PBEsol predicts that Ti5VC3N3 (P3m1) (remark: without LO-TO splitting) has a highest zone-center phonon of 710 cm-1. HSE06 gives Cs2K2BeBi2 (R3m) a density of 3.760 g/cm³, a mean distance to the nearest neighbour of 3.153 Å, a lattice constant a of 6.304 Å, a lattice constant c of 29.67 Å, a mean distance from Cs to its 11 nearest neighbours of 4.160 Å and a mean distance from K to its 11 nearest neighbours of 4.168 Å. r2SCAN predicts that Zr2NiSn (P21/m) has a density of states within about 0.2 eV of the Fermi level of 0.823 states/eV per atom. LDA predicts that pyrochlore Lu2Zr2O7 (Fd-3m) has a formation energy of -3.82 eV/atom. r2SCAN+D3(BJ) predicts that stibnite antimony sulfide (+4.5% biaxial strain in the (001) plane, other dimensions held) has a mean distance to the nearest neighbour of 2.503 Å, a shortest distance from Sb to its first shell of neighbours of 2.452 Å and a longest distance from Sb to its first shell of neighbours of 2.875 Å. vdW-DF-cx gives SrAu2ZnGa (I-4m2) a volume of 21.1 Å³/atom. PBEsol predicts that Sc2LaCu (P4mm) has a lowest optical phonon at the zone centre (negative if imaginary) of 77.99 cm⁻¹. PBEsol predicts that Nb3Mo (Fm-3m) has a bulk modulus of 206 GPa. As measured, Nb0.75Mo0.25 (alloy, Im-3m) has a bulk modulus of 188.8 GPa (298 K, ultrasonic pulse superposition). PBEsol gives W2TiC3 (I4/mmm) a volume of 10.1 Å³/atom. r2SCAN predicts that Ga2S2Te (I4_1md) (-1.5% uniaxial strain along [100]) has a lowest optical phonon at the zone centre (negative if imaginary) of 53.91 cm⁻¹, a mean electronic relative permittivity of 5.883 and a long-wavelength refractive index (mean over directions) of 2.426. SG4 predicts that Pd2Mg3 (P-3m1) has an elastic constant C33 of 138.5 GPa, an elastic constant C44 of 30.64 GPa, a Poisson's ratio (Hill average) of 0.317, a longitudinal speed of sound in a polycrystal of 4.782 km/s, a transverse speed of sound in a polycrystal of 2.474 km/s and an elastic Debye temperature of 311.7 K. evGW@r2SCAN predicts that InAl3P2Sb2 (Cmm2) has a theoretical band gap of 1.24 eV. PET-OMat-S (machine-learned potential) gives Ta2Nb2AsSb3 (Pmm2) a lowest optical phonon at the zone centre (negative if imaginary) of 49.41 cm⁻¹. GFN1-xTB (tight binding) predicts that SbGa2Al3As6 (P3m1) (remark: without LO-TO splitting) has a highest zone-center phonon of 345 cm-1. PBEsol gives KHCl2 (R-3m) (remark: without LO-TO splitting) a highest zone-center phonon of 991 cm-1. optPBE-vdW predicts that CaAl2C2 (P-3m1) has a theoretical band gap of 0.89 eV. LDA gives ZrTa2TiB4 (Pmm2) a density of states within about 0.2 eV of the Fermi level of 0.389 states/eV per atom. AM05 gives Zn7S2Se3Te2 (R3m) a hole mass (harmonic mean over directions) of 0.268 m_e. LAK predicts that Sr2Rh3Al (R-3m) (on the lattice of Ca2Rh3Al) has a density of states within about 0.2 eV of the Fermi level of 0.355 states/eV per atom. EAM (force field) predicts that Ti5Cu3 (P-4m2) (remark: doubtful: it relaxed to a cell whose proportions differ from the given one's by over 8%) has a volume of 15.8 Å³/atom. AM05 predicts that HfPt3B (Pm-3m) has a formation energy of -0.43 eV/atom. SCAN predicts that ordered In0.5Al0.5Cl3 (C2) (remark: doubtful: it includes the strain energy of another functional's geometry) has a formation energy of -1.57 eV/atom. HSE06 gives Cu2GeS3 (copper germanium sulfide) (Imm2) (-1.5% uniaxial strain along [010]) an energy relative to the unstrained cell of 1.335 meV/atom and a uniaxial stress, positive in tension of -1.537 GPa. PET-MAD-S 1.6 (machine-learned potential) predicts that ordered Mg0.8Cd0.2Te (R3m) has a volume of 34.0 Å³/atom.